crystal & space group & system & functional & remark & result & measured \\
\hline
zircon-type VLuO$_4$ & - & - & DD-r2SCANH & - & computed largest energy gap near the Fermi level 5.455 eV; computed occupied-unoccupied gap 5.455 eV & optical gap = 3.76 eV (at an unstated temperature, by optical absorption, on a single crystal) \\
Cu$_3$BaO$_4$ & Cmmm, No. 65 & - & HSEsol & doubtful: the moment doesn't fit the electron count, so bands are partly filled on this k-mesh & computed largest energy gap near the Fermi level 0.521 eV; computed occupied-unoccupied gap 0.000 eV; maximum local spin moment 0.594 Bohr magnetons & - \\
PtSi$_3$P$_2$ & P1, No. 1 & B-for-Si substitution (site 1 of 6), dopant: B, 8.33% & LDA & - & computed largest energy gap near the Fermi level 0.388 eV; computed occupied-unoccupied gap 0.000 eV & - \\
Mo$_3$S$_5$Se & P3m1, No. 156 & - & DD-r2SCANH & - & computed largest energy gap near the Fermi level 0.997 eV; computed occupied-unoccupied gap 0.997 eV & - \\
InLi$_2$NaF$_6$ & R3, No. 146 & neutral Li on the Na site, calculated in a cell of 40 atoms & PBEsol & - & computed largest energy gap near the Fermi level 5.299 eV; computed occupied-unoccupied gap 5.299 eV & - \\
Mg2Cd4ZnSe7 & R3m & neutral Se vacancy (site 4 of 7), 42-atom cell & vdW-DF-C09 & - & computed largest energy gap near the Fermi level 1.111 eV; computed occupied-unoccupied gap 1.111 eV & - \\
GaIn$_3$Se$_4$ & P-6m2, No. 187 & S-for-Se substitution (site 1 of 4), 1 out of 24 & r2SCAN+D4 & - & computed largest energy gap near the Fermi level 0.878 eV; computed occupied-unoccupied gap 0.878 eV & - \\
post-perovskite MgGeO3 & Cmcm & Sr substituting for Mg, 1 in 6 & LAK & - & computed largest energy gap near the Fermi level 3.760 eV; computed occupied-unoccupied gap 3.760 eV & undoped MgGeO3 (Pbca): optical gap = 5.68 eV (polycrystal, 295 K, diffuse reflectance) \\
ZrSe$_2$Br$_2$ & C2/m, No. 12 & Cl-for-Br substitution, 1 out of 12 & LDA & - & computed largest energy gap near the Fermi level 1.102 eV; computed occupied-unoccupied gap 1.102 eV & - \\
CsCl-type RbH & - & Cs-for-Rb substitution, 1 out of 16 & HSE06 & - & computed largest energy gap near the Fermi level 3.200 eV; computed occupied-unoccupied gap 3.200 eV & undoped RbH (Fm-3m): band gap = 4.91 eV (powder, optical transmission) \\
Be$_2$Ge$_2$PAs$_3$ & C2, No. 5 & - & HSE06 & - & computed largest energy gap near the Fermi level 1.318 eV; computed occupied-unoccupied gap 1.318 eV & - \\
Gd$_2$Ge$_2$O$_7$ & C2/m, No. 12 & N-for-O substitution (site 3 of 3), 1 out of 21 & DD-RSH-CAM & doubtful & computed largest energy gap near the Fermi level 5.008 eV & - \\
Cr$_4$MnMgSe$_8$ & I-4m2, No. 119 & Co-for-Cr substitution, 1 out of 8 & HSE06 & - & computed largest energy gap near the Fermi level 0.909 eV; computed occupied-unoccupied gap 0.909 eV; total magnetization of the cell 31 Bohr magnetons; maximum local spin moment 4.443 Bohr magnetons & - \\
CaSiN2 & Pna21 & Ge substituting for N (site 2 of 2), 1 in 16 & HSE06 & - & computed largest energy gap near the Fermi level 1.511 eV; computed occupied-unoccupied gap 1.420 eV; total magnetization of the cell 1 Bohr magnetons; maximum local spin moment 0.263 Bohr magnetons & undoped CaSiN2 (Pbca): optical gap = 4.5 eV (at an unstated temperature, by diffuse reflectance) \\
2H-SiC & P6$_3$mc, No. 186 & Re-for-Si substitution, 1 out of 36 & HSE06 & doubtful & computed largest energy gap near the Fermi level 0.828 eV & undoped SiC (2H, P63mc): band gap = 3.2 eV \\
ilmenite-type ZnGeO$_3$ & R-3, No. 148 & - & HSE06 & - & computed largest energy gap near the Fermi level 4.425 eV; computed occupied-unoccupied gap 4.425 eV & - \\